## monoclinic Al2O3 [P21/c, #14]
r2SCAN results
shear modulus: 120 GPa
Young's modulus (Y): 301 GPa
experimental value: Al2O3 (R-3c): shear modulus = 163.2 GPa (295 K, Voigt-Reuss-Hill average of measured elastic constants); Al2O3 (phase not stated): Young's modulus = 380 GPa (fiber)

## Mn2Co3Al [Cmmm]
r2SCAN results
mean atomic volume: 11.4 Å3/atom

## hexagonal Y7Ga16Pb [P6/mmm, #191]
r2SCAN results
shear modulus: 50 GPa
Young's modulus (Y): 124 GPa

## triclinic Sn2GeF6 [P-1, #2]
r2SCAN results
calculated Eg: 3.74 eV